DFT results

| compound | space group | case | functional | mean atomic volume [Å³/atom] | measured |
|---|---|---|---|---|---|
| YSi2 (yttrium disilicide) | P6/mmm, hexagonal | - | LAK | 19 | volume = 17.53 Å³/atom (diffraction) |
| antifluorite disodium sulfide | Fm-3m, cubic | - | PET-OMAD-S (machine-learned potential) | 23 | volume = 23.39 Å³/atom (diffraction) |
| LiMgPdSb | F-43m, cubic | - | PET-OMAD-S (machine-learned potential) | 17 | - |
| Mg3HgSe4 | P-43m | - | PET-OMat-S+D3(BJ) (machine-learned potential) | 27 | - |
| MgCdSe2 | P3m1, trigonal | - | PET-OMAD-S (machine-learned potential) | 27 | - |
| C | Fd-3m | at 6 GPa | PBE | 6 | C (Fd-3m) at ambient pressure: volume = 5.67 Å³/atom (323 K, diffraction) |
| infinite-layer CaCuO2 | - | - | PBEsol | 11 | - |
| sphalerite-type cadmium(II) telluride | - | (001) in-plane biaxial strain of +2% | PET-MAD-S 1.6 (machine-learned potential) | 36 | unstrained CdTe (F-43m): volume = 34.01 Å³/atom (diffraction) |